| Formula | Symmetry | System | Method | Remark | Result | lab value |
|---|---|---|---|---|---|---|
| wurtzite InAs | P63mc | - | PET-MAD-S 1.6 (machine-learned potential) | - | volume 28.4 Å³/atom | InAs (F-43m): volume 27.79 Å³/atom (diffraction) |
| CaHBr | P4/nmm | +2% biaxial strain in the (001) plane | revPBE+D3(BJ) | without LO-TO splitting | highest zone-center phonon 997 cm-1 | - |
| PbSn3O4 | Cm | at 0.5 GPa | GLLB-SC | - | electron effective mass 0.33 m_e | - |
| V2CuAuSe4 | P-6m2, hexagonal | - | PET-OMat-S (machine-learned potential) | - | lowest optical phonon at the zone centre (negative if imaginary) 23.52 cm⁻¹ | - |
| Co4ScLiSe8 | F-43m, cubic | - | PET-OMat-S (machine-learned potential) | - | volume 19.8 Å³/atom | - |
| Zn2Hg3CdS6 | P3m1, trigonal | - | r2SCAN | - | electron effective mass 0.09 m_e | - |
| GeSi9 | I-4 | - | PBE | - | calculated band gap 0.60 eV | - |
| SnS2 | - | free-standing 2D crystal | PBE | - | mean in-plane Young's modulus of the sheet 65.41 N/m | - |
| PtSnTiSe6 | Cm, monoclinic | - | PBE+D3(BJ) | - | formation energy -0.59 eV/atom | - |
| Ti3ZrO8 | Cm, monoclinic | - | GFN1-xTB (tight binding) | - | volume 11.4 Å³/atom | - |
| In4S3Se3 | P2/m, monoclinic | +3% biaxial strain in the (001) plane | r2SCAN+D3(BJ) | - | volume 25.2 Å³/atom | - |
| NbSiC2 | P63mc | - | r2SCAN | doubtful: it includes the strain energy of another functional's geometry | formation energy 0.03 eV/atom | - |
| Zn2SeTe | P3m1 | -0.75% biaxial strain in the (11-20) plane | HSE06@PBE | - | calculated smallest direct gap 1.212 eV | unstrained ZnSe0.5Te0.5 (alloy, F-43m): band gap 2.12 eV |
| TiZrSr2O6 | P4/mcc, tetragonal | +1% biaxial strain in the (001) plane | rigid-ion Morse (force field) | - | energy relative to the unstrained cell 2.397 meV/atom; mean in-plane stress, positive in tension 2.898 GPa | - |
| SnGe4Si | P3m1, trigonal | -0.75% biaxial strain in the (11-20) plane | PBE | - | strain normal to the (11-20) plane 0.454 % | - |
| ScNa3I6 | Fm-3m, cubic | at 6 GPa | PBE | - | volume 33.5 Å³/atom | - |
| VMo2WS8 | Imm2, orthorhombic | - | rev-vdW-DF2 | - | formation energy -1.02 eV/atom | - |
| Nb2SrCaO6 | P4/mmm, tetragonal | - | MACE-MPA-0 (machine-learned potential) | - | shear modulus (Hill average) 68.24 GPa; Young's modulus (Hill average) 181.9 GPa; elastic constant C11 354.0 GPa; elastic constant C12 97.78 GPa; elastic constant C13 93.88 GPa; elastic constant C33 354.8 GPa | - |
| Ga3AlN4 | P-43m | +2% biaxial strain in the (110) plane | LDA | - | density 5.409 g/cm³; mean distance to the nearest neighbour 1.916 Å; shortest distance from Ga to its first shell of neighbours 1.942 Å; longest distance from Ga to its first shell of neighbours 1.961 Å; strain normal to the (110) plane -1.034 % | - |
| AlGaInN3 | P3m1, trigonal | - | PET-MAD-S 1.6+D3(BJ) (machine-learned potential) | - | elastic constant C44 71.28 GPa; Poisson's ratio (Hill average) 0.289; Vickers hardness (empirical estimate) 13.35 GPa; longitudinal speed of sound in a polycrystal 7.216 km/s; transverse speed of sound in a polycrystal 3.933 km/s; elastic Debye temperature 566.1 K | - |
| Ti2Zr3HfN6 | Amm2, orthorhombic | +3% biaxial strain in the (001) plane | PBE | - | volume 11.9 Å³/atom | - |
| MoWS4 | P-3m1, trigonal | -1% biaxial strain in the (0001) plane | GFN1-xTB (tight binding) | - | energy relative to the unstrained cell 2.349 meV/atom; mean in-plane stress, positive in tension -2.219 GPa | - |
| ZrSnO3 | P4mm, tetragonal | - | MACE-MPA-0 (machine-learned potential) | - | lowest optical phonon at the zone centre (negative if imaginary) -93.85 cm⁻¹ | - |
| Fe4NiMgO8 | R3m, rhombohedral | +2.25% shear strain between [11-20] and [0001] | PBE | doubtful | density of states within about 0.4 eV of the Fermi level 0.457 states/eV per atom; energy relative to the unstrained cell 0.825 meV/atom | - |